First-principles data

When Be₂P₂Sc₂Y (R3̄m, rhombohedral) is calculated with r2SCAN meta-GGA, the calculated VBM–CBM gap is 0.00 eV.
We ran HSE06 hybrid DFT on Br₃Cl₂O₄Y (C2/m, monoclinic) and found that its calculated VBM–CBM gap is 2.74 eV.
We ran HSE06 hybrid DFT on beta-AsLiSe₂ and found that its calculated VBM–CBM gap is 1.28 eV. As measured, it has a band gap of 1.11 eV (powder).
We ran r2SCAN meta-GGA on AsPtSc (F4̄3m, cubic) and found that its calculated VBM–CBM gap is 0.00 eV.